First-principles data

Compound  Space group  measured  Method  Remark  Result
Cu2HfGa  P63/mmc  -  GGA-PBEsol  -  magnetic moment 0.00 μB/atom
AlSnF5  Immm  -  DD-RSH-CAM with spin-orbit coupling  -  computed band gap 7.03 eV
antiperovskite La3InN  -  -  r²SCAN  -  resistivity at 300 K of a square wire 8 nm wide in r2SCAN, with any correction for spin-orbit coupling 56.9 μΩ cm; Drude lifetime of the electrons at 300 K in r2SCAN, with any correction for spin-orbit coupling 13.0 fs; phonon-limited resistivity at 77 K by Ziman's formula in r2SCAN, with any correction for spin-orbit coupling 6.79 μΩ cm; plasma energy in r2SCAN, with any correction for spin-orbit coupling 3.08 eV; rise of the phonon-limited resistivity with temperature at 300 K in r2SCAN, with any correction for spin-orbit coupling 0.365 % per K; ratio of the highest to the lowest resistivity by direction in r2SCAN, with any correction for spin-orbit coupling 1.00
orthorhombic CrVO4  Cmcm  highest zone-centre phonon = 930 cm⁻¹ (powder, Raman spectroscopy)  r2SCAN+U  without LO-TO splitting  highest zone-center phonon 943 cm-1
realgar (As4S4)  P21/c  -  r2SCAN+rVV10  -  magnetic moment 0.00 μB/atom
Mg4GeSi  R-3m  -  r2SCAN+rVV10  -  lattice thermal conductivity in its best direction at 300 K by the Boltzmann equation in r2SCAN 7.39 W/(m K)
G-phase Mg6Ni16Ge7  -  -  r²SCAN  -  width of the hyperbolic range of photon energy 0.00 eV; least plasma energy over polarisations 2.43 eV; ratio of the second-greatest to the greatest of the three principal plasma energies 1; contrast of the reflectance between polarisations at 633 nm 0 points; mean ε2 of the transitions between bands from 800 to 2500 nm 49.9
Th3In  Pm-3m  -  r²SCAN  -  density 11.06 g/cm³; energy above competing phases -12 meV/atom; cohesive energy 5.28 eV/atom; states at Fermi level 0.97 per eV per atom